Calculated properties

PET-MAD-S 1.6 (machine-learned potential) predicts that a (100)-oriented NiTiSi₂ surface (space group Pmn2₁) (5.7-Å-thick slab) has a surface energy of 1.6 J/m². rev-vdW-DF2 gives sulfur incorporated on the nitrogen sublattice (S_N) (site 2 of 2) in boron nitride (space group P6̄m2) (sublattice concentration 1/18) a calculated largest gap near E_F of 3.025 eV and a calculated energy of the lowest unoccupied state relative to the highest occupied state of 0.237 eV. When undoped BN (P-6m2) is measured, the optical gap is 6.04 eV (deep-UV cryogenic micro-photoluminescence of the exciton).